Computed values

HSEsol run on rhombohedral Cu2MoBr6 [R-3], (0001) biaxial strain, ε = +1.2% finished: largest single-site spin moment (m_max) = 1.725 Bohr magnetons
HSE06+D3(BJ) run on orthorhombic FeAs2O [Pmc21], uniaxial strain ε = -2.4% along [100] finished: largest single-site spin moment (m_max) = 3.504 Bohr magnetons
mBEEF run on AgMnO2 [C2/m] (remark: not the ground state) finished: largest single-site spin moment (m_max) = 3.740 Bohr magnetons
HSE06+D3(BJ) run on monoclinic CuBrCl [P2/m] finished: largest single-site spin moment (m_max) = 0.646 Bohr magnetons
hybrid DFT (HSE06) run on triclinic MnSnF6 [P-1] (remark: not the ground state) finished: largest single-site spin moment (m_max) = 4.482 Bohr magnetons
DFT (r2SCAN) run on tetragonal La2Mn2O3S2 [I4/mmm] (remark: not the ground state) finished: largest single-site spin moment (m_max) = 4.200 Bohr magnetons
DFT (PBEsol) run on NiWO4 [P2/c], -1% biaxial strain in the (001) plane (remark: not the ground state) finished: largest single-site spin moment (m_max) = 1.518 Bohr magnetons, energy relative to the unstrained structure = 1.960 meV per atom, mean in-plane stress (negative in compression) = -3.043 GPa [lab value: unstrained NiWO4 (P2/c): ordered moment = 2.25 μB (single crystal, for Ni, single-crystal neutron diffraction)]
SCAN+rVV10 run on cubic Ba2IrZnO6 [Fm-3m] (remark: not the ground state) finished: largest single-site spin moment (m_max) = 1.503 Bohr magnetons
v2-sregTM run on rhombohedral CuCrSe2 [R3m], at 10 gigapascals finished: largest single-site spin moment (m_max) = 2.894 Bohr magnetons
r2SCAN+rVV10 run on rhombohedral CaCoF6 [R-3m] finished: largest single-site spin moment (m_max) = 3.464 Bohr magnetons
PBE0 run on trigonal Cs2PuCl6 [P-3m1] finished: largest single-site spin moment (m_max) = 4.238 Bohr magnetons
DFT (r2SCAN) run on monoclinic InGaAlVAs4 [Pm] finished: largest single-site spin moment (m_max) = 1.919 Bohr magnetons
mBJ run on trigonal ZrVI6 [P-31m], at 2 gigapascals (remark: not the ground state) finished: largest single-site spin moment (m_max) = 1.474 Bohr magnetons
OFR2 run on CrTiSi3C5 [P3m1] finished: largest single-site spin moment (m_max) = 2.036 Bohr magnetons
hybrid DFT (HSE06) run on tetragonal KVF2Cl2 [P4/mmm] finished: largest single-site spin moment (m_max) = 1.862 Bohr magnetons
hybrid DFT (HSE06) run on rhombohedral Mg2Mn2S3Se [R3m] (remark: not the ground state) finished: largest single-site spin moment (m_max) = 4.520 Bohr magnetons
PBEsol+SOC run on NiCuC4N4 [Cmcm] finished: largest single-site spin moment (m_max) = 0.609 Bohr magnetons, magnitude of the largest atomic orbital magnetic moment = 0.026 Bohr magnetons
BEEF-vdW run on monoclinic CaFe2I6 [C2/m] finished: largest single-site spin moment (m_max) = 3.410 Bohr magnetons
MS-PBEl run on tetragonal SrMn2As2 [I4/mmm], at 0.5 gigapascals finished: largest single-site spin moment (m_max) = 3.869 Bohr magnetons [lab value: SrMn2As2 (trigonal CaAl2Si2-type, P-3m1) at ambient pressure: ordered moment = 3.6 μB (for Mn, neutron diffraction)]
WC run on monoclinic Sr2MnMgO2Se2 [Cm] finished: largest single-site spin moment (m_max) = 4.205 Bohr magnetons
DD-RSH-CAM run on rhombohedral GdCuO2 [R-3m] finished: largest single-site spin moment (m_max) = 6.986 Bohr magnetons
M08-SO run on MgMnC2O6 [R-3], -1.5% biaxial strain in the (10-10) plane finished: largest single-site spin moment (m_max) = 4.594 Bohr magnetons
HISS run on monoclinic MnCdCl2 [C2/m] finished: largest single-site spin moment (m_max) = 4.639 Bohr magnetons
HISS run on kesterite-type Cu2MnSnS4, in the unit cell of Cu2MgSnS4 finished: largest single-site spin moment (m_max) = 4.432 Bohr magnetons [lab value: unstrained Cu2MnSnS4 (I-42m): ordered moment = 4.28 μB (single crystal, for Mn, 2 K, single-crystal neutron diffraction)]
DFT (LDA) run on triclinic CoSnCl5F [P1], at 2 gigapascals finished: largest single-site spin moment (m_max) = 2.430 Bohr magnetons
r2SCAN+rVV10 run on K2CoF2Br2 [C2/m], +2% biaxial strain in the (001) plane, other dimensions held (remark: doubtful: the cell isn't fully relaxed) finished: largest single-site spin moment (m_max) = 2.560 Bohr magnetons, energy relative to the unstrained structure = 3.994 meV per atom, mean in-plane stress (negative in compression) = 1.198 GPa
hybrid DFT (HSE06) run on orthorhombic Cu2MnZrO4 [Amm2] finished: largest single-site spin moment (m_max) = 4.253 Bohr magnetons
HSE12s run on tetragonal Sr2Fe2OSe2F2 [I4/mmm], at 12 gigapascals finished: largest single-site spin moment (m_max) = 3.623 Bohr magnetons
DD-PBE0 run on monoclinic PbMnBr2I2 [C2/m], in the unit cell of PbCdBr2I2 finished: largest single-site spin moment (m_max) = 4.641 Bohr magnetons
HSE12s run on rhombohedral VGaF6 [R-3] finished: largest single-site spin moment (m_max) = 1.677 Bohr magnetons
DFT (LDA) run on rhombohedral CdMn2ZrO6 [R3] finished: largest single-site spin moment (m_max) = 4.568 Bohr magnetons
AM05+SOC run on V4In3 [P6/mmm], on the lattice of Ti4In3 (remark: doubtful) finished: largest single-site spin moment (m_max) = 1.023 Bohr magnetons